Simulation summary

Crystal  Symmetry  Case  Functional  Remark  Result  lab value
TaHf2MoCo2 intermetallic  Fmm2  -  GAM  -  volume 16.1 Å³/atom  -
AlIn4NSb4  R3m  -  HSE06 hybrid DFT  -  formation energy 0.14 eV/atom  -
ZrSn2S2Se4  C2/m  at 1 GPa  HISS  -  computed smallest direct gap 1.604 eV  -
HfAu4Al intermetallic  Cmmm  -  DFT (PBEsol)  -  density 16.08 g/cm³; mean distance to the nearest neighbour 2.820 Å; lattice constant a 4.891 Å; lattice constant b 8.594 Å; lattice constant c 4.881 Å; mean distance from the Al site to its 10 nearest neighbours 2.834 Å  -
BaAg2Zn  R-3m  -  r2SCAN meta-GGA  -  resistivity times mean free path, ρλ (in the basal plane) 12.51 10⁻¹⁶ Ω m²; resistivity times mean free path, ρλ (along c) 28.58 10⁻¹⁶ Ω m²  -
RbCu2VS4  Ama2  -  r2SCAN meta-GGA  -  computed band gap 1.28 eV  band gap 1.45 eV (optical measurement)
Ba2Ru2RhAuB4  C222  -  DFT (PBEsol)  -  lowest optical phonon at the zone centre (negative if imaginary) 76.48 cm⁻¹  -
ZrMo2Si6  C222  -  DFT (PBEsol)  doubtful  electron-phonon coupling constant λ 0.264; electrons' mean free path at 300 K 7.301 nm  -